Compound; Symmetry; System; Theory; Result; expt.
Sc3In3Ga2N8; P2/m; +1.2% biaxial strain in the (010) plane; DFT-r2SCAN; "a 5.547 Å; unit cell dimension b 6.332 Å; c-axis lattice parameter 5.611 Å; crystal density 6.548 g/cm3; average nearest-neighbor distance 2.217 Å; shortest Sc nearest-neighbour distance 2.211 Å"; -
CdHg2Zn2S5; R3m; -; DFT-r2SCAN; "a 4.006 Å; c-axis lattice parameter 50.07 Å; crystal density 5.761 g/cm3; average nearest-neighbor distance 2.431 Å"; -
RhSn2; Fm-3m; -; DFT-r2SCAN; "a 6.346 Å; crystal density 8.844 g/cm3; average nearest-neighbor distance 2.748 Å; shortest Sn nearest-neighbour distance 2.748 Å; longest center-to-vertex distance in the Sn coordination polyhedron 2.748 Å"; RhSn2 (CoGe2 type): density 9.39 g/cm³ (low-temperature form)
beta-ZrSi; Cmcm; +1% biaxial strain in the (010) plane; DFT-r2SCAN; "a 3.808 Å; unit cell dimension b 9.906 Å; c-axis lattice parameter 3.797 Å; crystal density 5.534 g/cm3; average nearest-neighbor distance 2.599 Å; shortest Si nearest-neighbour distance 2.449 Å"; "ZrSi (Cmcm): a = 3.764, b = 9.917, c = 3.748 Å (diffraction, on the paper's own axes); unstrained ZrSi (B27 orthorhombic, Pnma): density 5.56 g/cm³"